compound, space group, case, functional, remark, result, measured
Ti3TlN, Pm-3m, -, PET-OMat-S (machine-learned potential), -, G_H 36.90 GPa; Hill-averaged Young's modulus 101.6 GPa; single-crystal elastic constant C11 187.4 GPa; single-crystal elastic constant C12 111.9 GPa; single-crystal elastic constant C44 36.35 GPa; Poisson's ratio (Hill) 0.377, -
Na3OCl, Pm-3m, +1% biaxial strain in the (111) plane, DFT (LDA), -, electron effective mass 0.35 mₑ, -
SiSn, Pmma, -, DFT-PBE, without LO-TO splitting, top zone-centre optical mode 382 cm^-1, -
In₂NP, P6̄m2, -, optB88-vdW, -, average Fermi velocity 2.180 10⁵ m/s, -
Zn₃S₂Se, I4̄m2, ε_biax = -1% in the (001) plane, GLLB-SC, -, "calculated direct gap E_g,dir 3.041 eV", -
Si5GeN8, Pm, -0.75% uniaxial strain along [100], GFN1-xTB (tight binding), -, hole effective mass m_h* harmonically averaged over directions 1.682 mₑ, -
cubic Rb3Bi, Fm-3m, +1.6% uniaxial strain along [110], DFT (LDA), -, calculated band gap 0.0 eV, -
sodium thioarsenate, P4̄2₁c, -, HSE06@PBE, -, calculated band gap 2.5 eV, -
Sr₂MnReO₆, Fm3̄m, -, DFT-PBE, doubtful, DOS within ~0.2 eV of E_F 0.349 states/eV per atom; near-E_F spin polarization -11.90 %; maximum site-projected spin moment 2.801 μB, -
Ag3Cu2In, P-6m2, "+3% biaxial strain in the (0001) plane, other dimensions held", PW91, -, mean in-plane stress (negative in compression) 5.325 GPa, -
sulfur, P3₁21, -, DFT-PBE, -, G_H 3.71 GPa; Hill-averaged Young's modulus 9.28 GPa; single-crystal elastic constant C11 1.71 GPa; single-crystal elastic constant C12 0.60 GPa; single-crystal elastic constant C13 1.03 GPa, "S (Fddd): Young's modulus = 19.4 GPa; S (orthorhombic, Fddd): shear modulus = 5.3 GPa (single crystal, 298 K, isotropic average)"
Cr₃Se₄, C2/m, spin polarisation off, DFT (LDA), -, mean atomic volume 15 Å^3/atom, -
cubic strontium fluoride, -, -, DFT-PBEsol, without LO-TO splitting, top zone-centre optical mode 283 cm^-1, "highest zone-centre phonon = 383 cm⁻¹ (fluorite, 300 K)"
PbSi₅C₂Ge₄, Pm, -, DFT-PBEsol, -, mean atomic volume 18 Å^3/atom, -
hafnium silicate, F4̄3m, -, DFT-PBEsol, without LO-TO splitting, top zone-centre optical mode 1071 cm^-1, HfSiO4 (I41/amd): highest zone-centre phonon = 1018 cm⁻¹ (Raman spectroscopy)
Au₃Ag₃Sb₂, Pmm2, -, PET-MAD-S 1.6 (machine-learned potential), doubtful: it relaxed to a cell whose proportions differ from the given one's by over 8%, mean atomic volume 20 Å^3/atom, -